Task: estimate the DFT (r2SCAN) result for the Ti-Ta-W-Al compound TiTaWAl in F-43m, No. 216.
Answer: bulk modulus 190 GPa

Task: estimate the r²SCAN+D3(BJ) result for CaThBr6 (calcium thorium bromide) in C2/m, No. 12.
Answer: hole mass (harmonic mean over directions) 1.870 m_e and highest zone-centre vibration of the computed cell 223.0 cm⁻¹

Task: estimate the SevenNet-0 (machine-learned potential) result for the Ta-Rh compound Ta5Rh2 in I4/mmm, No. 139.
Answer: bulk modulus 210 GPa

Task: estimate the HISS result for MgZrIrIn in F-43m (-3% uniaxial strain along [110]).
Answer: calculated smallest direct gap 1.938 eV

Q: What does DFT (PBEsol) give for Mg2Ga2PN in Imma, No. 74?
A: The density of states within about 0.4 eV of the Fermi level is 0.237 states/eV per atom and the highest zone-centre vibration of the computed cell is 684.6 cm⁻¹.

Experimentally, unstrained Cu3AsS4 (Pmn21) has a smallest direct gap of 1.44 eV (optical and photocurrent spectra).
Q: What does HISS give for Cu3AsS4 in P-43m (-1% uniaxial strain along [110]) (remark: doubtful)?
A: The calculated smallest direct gap is 1.452 eV.

Q: What does DFT (PBEsol) give for YTeH in P6_3/mmc, No. 194?
A: The static permittivity is 16.4.

Q: What does WC give for the Ca-Au-Ga compound CaAu2Ga3 in P6/mmm, No. 191?
A: The density of states within about 0.2 eV of the Fermi level is 0.312 states/eV per atom.